Calculated properties

Al2InGaTe4 (I222) by DFT-PBEsol => volume 27.3 Å^3/atom
monoclinic AlInS₃ (Cm, #8), freestanding sheet, 3L by PBE+D3 (remark: doubtful) => valence band maximum below the vacuum level 6.50 eV
tetragonal Al₅Ni₄Pt(110) (P4/mmm, #123), thickness t = 6.1 Å by DFT-PBEsol => mean density of states in a window of roughly ±0.2 eV centred on EF 0.465 states/eV per atom
rhombohedral AlGaO₃ (R3, #146) by DFT-PBE => lattice parameter a 4.996 Å, lattice parameter c 13.64 Å
Ga3AlAsN3 (Pm) by PET-OMAD-S (machine-learned potential) => Ga₃AlN₄–Ga₃AlAs₄ mixing energy (Pm endmembers as reference) 247.8 meV/atom
rhombohedral Cd₂SSe (R3̄m, #166), neutral antisite Se on the S sublattice (Se_S), 28-atom supercell by vdW-DF2 => mean density of states in a window of roughly ±0.4 eV centred on EF 0.126 states/eV per atom
orthorhombic TaTiC₂ (Pmmn, #59), vanadium atom occupying a Ti lattice site, 1 of 8 replaced by DFT-PBEsol => mean density of states in a window of roughly ±0.4 eV centred on EF 0.310 states/eV per atom
alpha-GaAgO₂ (R3̄m, #166) by LAK => calculated VBM–CBM gap 1.35 eV [lab value: band gap = 2.4 eV (α)]
1H-AlCaSi(112̄0), thickness t = 16.8 Å by DFT-PBEsol => mean density of states in a window of roughly ±0.2 eV centred on EF 0.389 states/eV per atom
orthorhombic SnTi₂GeO₈(010) (Immm, #71), thickness t = 9.8 Å by PBE0 => calculated lowest direct band-gap energy E_dir 3.405 eV
Si6GeCSn4 (C2) by vdW-DF-cx (remark: doubtful: it includes the strain energy of another functional's geometry) => formation energy from the elements 0.28 eV atom⁻¹
SrCl2 (Pnnm) by PET-OMAD-S+D3(BJ) (machine-learned potential) => volume 31.5 Å^3/atom [lab value: SrCl2 (Fm-3m): volume = 28.23 Å³/atom (diffraction)]
Pb4S3Se (R-3m), (11-20) surface, 6.3 Å film by DFT-PBE (remark: doubtful: it includes the strain energy of another functional's geometry) => γ_surf 0.54 J/m^2
monoclinic In₆P₄SbAs (Cm, #8) by mBJ => conduction-band effective mass 0.08 m_e
hexagonal MoSeTe (P6̄m2, #187), neutral antisite Se on the Te sublattice (Se_Te), 24-atom supercell by PBE0@PBE (remark: doubtful: the step to a band edge, which was taken from another method's bands, may not hold here) => calculated widest DOS gap near the Fermi level EF 1.745 eV, calculated ε(lowest unoccupied) − ε(highest occupied) 1.745 eV
monoclinic SnGeS₄ (P2/m, #10), freestanding sheet, 2L by HSE06@PBE => calculated VBM–CBM gap 1.61 eV
AlB2P2As (P3m1), (11-20) surface, 7.0 Å film by DFT-PBE => average nearest-neighbor distance 2.021 Å, film thickness (nucleus to nucleus) 6.271 Å, minimum distance between any two atoms 1.914 Å
monoclinic SnGeSSe (Pm, #6), freestanding sheet, 2L by rVV10 (remark: doubtful) => orientationally averaged effective hole mass (harmonic average) 0.434 m_e
anatase HfO2 (I41/amd), (001) surface, 5.3 Å film by DFT-PBE => EA 2.09 eV [lab value: HfO2 (phase not stated): electron affinity = 2.7 eV]
cubic In₄CdZnO₈ (F4̄3m, #216), neutral Cd interstitial (Cdᵢ), 28-atom cell, μi = μi(pure element) by MACE-MPA-0 (machine-learned potential) => formation energy 2.76 eV
hexagonal RuMo(112̄0) (P6̄m2, #187), thickness t = 9.6 Å by DFT-PBEsol => work function Φ 4.35 eV
tetragonal AgRu₃(110) (P4/mmm, #123), thickness t = 7.6 Å by PW91 (remark: doubtful) => mean density of states in a window of roughly ±0.2 eV centred on EF 1.056 states/eV per atom
trigonal AlInPAs(112̄0) (P3m1, #156), thickness t = 6.2 Å by DFT-PBE => γ_surf 0.53 J/m^2
orthorhombic GeSe, freestanding sheet, 3L by DFT (LDA) => EA 3.94 eV [lab value: GeSe (Pnma): electron affinity = 4.27 eV (ionisation energy less the band gap)]